Calculated properties

At the r2SCAN meta-GGA level, TaVO₅ (Pnma) shows a volume of 16 Å³ per atom. As measured, it has a volume of 16.19 Å³/atom (diffraction).
At the r2SCAN meta-GGA level, the (001) surface of Mn11Sn8 (Pnma) shows a work function of 4.3 eV.
At the r2SCAN+D4 level, HfXe₁₅N₁₆H₁₆O₄₈F₃₂ (Cm) shows a volume of 15 Å³ per atom.
According to derived from a search for surface states (r2SCAN), MgSnO₃ (R3c) has a share of the crystal's semilocal gap that the face keeps of 55 %.
At the r2SCAN meta-GGA level, a (10-12)-oriented surface of TiPtAl (P6₃/mmc) shows a work function of 4.3 eV.
At the HSE06 hybrid DFT level, HgZn₃O₄ (Pmn2₁) shows a net magnetic moment of 0.0 μB per atom.
According to r2SCAN meta-GGA, CsAgTe₃ (C2/c) has a bulk modulus of 14 GPa.
At the r2SCAN meta-GGA level, MgAgSb (I-4c2) shows a density of 6.27 g/cm³, an energy above competing phases of 23 meV/atom and a cohesive energy of 2.64 eV/atom.
At the HSE06 hybrid DFT level, Ag2HgGeSeS3 (Cm) shows a computed least direct gap of 1.10 eV and a computed band gap with spin-orbit coupling of 1.09 eV.
According to HSE06 hybrid DFT, MgHgSe2 (Pmn21) has a computed least direct gap of 1.35 eV and a computed band gap with spin-orbit coupling of 1.29 eV.
At the r2SCAN meta-GGA level, CsSmO₂ (P6₃/mmc) shows a density of 6.70 g/cm³ and an energy above competing phases of -58 meV/atom.
According to HSE06 hybrid DFT, KNd2AgS4 (Cmcm) (remark: 4f levels left out) has a computed band gap of 2.1 eV.
According to r2SCAN meta-GGA, Mn2Al13 (P-1) has a shear modulus of 44 GPa and a Young's modulus of 112 GPa.
At the r2SCAN meta-GGA level, YCu₄Si₃ (P4/mmm) shows a computed band gap of 0.0 eV.
At the r2SCAN meta-GGA level, a (001)-oriented surface of Rh₂AuSn₄ (C2/m) shows a surface energy of 0.9 J/m².
According to r2SCAN meta-GGA, Hf7RuO16 (P1) has a shear modulus of 100 GPa and a Young's modulus of 249 GPa.
According to DFT (PBEsol), Cd7Ga (P-6m2) has a formation energy of 0.0 eV per atom.
At the r2SCAN meta-GGA level, a (20-23)-oriented surface of YCuSn (P6₃mc) shows a surface energy of 1.4 J/m².
According to r2SCAN meta-GGA, bytízite (Cu₃SbSe₃) has a density of 6.28 g/cm³, an energy above competing phases of 31 meV/atom and a cohesive energy of 3.30 eV/atom.
At the r2SCAN meta-GGA level, a (221)-oriented surface of Ti₂CuSi₂ (P4/mbm) shows a work function of 4.4 eV.
At the r2SCAN meta-GGA level, HfP2 (Pnma) shows a density of 8.12 g/cm³, an energy above competing phases of 6 meV/atom, a cohesive energy of 5.43 eV/atom and a states at Fermi level of 0.11 per eV per atom. Experimentally, it has a density of 8.165 g/cm³ (X-ray).
According to r2SCAN meta-GGA, Cd₂SiTe₄ (I-4) has a net magnetic moment of 0.0 μB per atom.
At the r2SCAN+rVV10 level, Ca₂Ga₃Si (Pmm2) shows a formation energy of -0.6 eV per atom.
According to r2SCAN meta-GGA, Ba₃Co₁₀O₁₇ (R-3m) (remark: the magnetic order is undecided) has a net magnetic moment of 0.1 μB per atom.